How well do first-principles methods describe TlBiP2S6 (P21)?

### Band gap
| source | value | notes |
|---|---|---|
| DFT-HSE06 | 2.47 eV | calculated |
| HSE06+D3 | 2.68 eV | calculated |
| DFT-PBE | 2.03 eV | calculated |
| r2SCAN+rVV10 | 2.05 eV | calculated |
| DFT-r2SCAN | 2.24 eV | calculated |
| expt. | 1.81 eV | optical |

### Volume
| source | value | notes |
|---|---|---|
| DFT-PBE | 26.04 Å³/atom | calculated |
| DFT-r2SCAN | 24.96 Å³/atom | calculated |
| r2SCAN+rVV10 | 23.82 Å³/atom | calculated |
| HSE06+D3 | 23.55 Å³/atom | calculated |
| expt. | 23.81 Å³/atom | 273 K, diffraction |